| crystal | symmetry | case | experimental value | method | computed bandgap [eV] |
|---|---|---|---|---|---|
| CdZrN₂ | R-3m | - | - | HSE06@PBE | 2.93 |
| MgCdI4 | P21/m | - | - | TASK | 3.95 |
| Ta₂CN(11-20) | P3m1 | 6.5 Å film | - | DFT-LDA | 0.00 |
| Sn3S4Se2 | C2/m | - | - | HSE06@PBE | 1.46 |
| HfPtS₄ | P2/m | sheet, 1 layer | - | PBE0@PBE | 2.14 |
| InAlN₂ | P3m1 | - | Al0.5In0.5N (alloy, wurtzite, P63mc): optical gap = 2.56 eV (film, sputtered on sapphire, degenerate n-type 10^20-10^21 cm-3, Burstein-Moss shifted) | HSE06@PBE | 2.05 |
| Bi | - | (11-20) film, about 9 Å thick, with Sn for the outermost Bi | - | HSE06 hybrid DFT | 0.00 |
| BN | P-6m2 | - | optical gap = 6.04 eV (deep-UV cryogenic micro-photoluminescence of the exciton) | HSE06@PBE | 5.65 |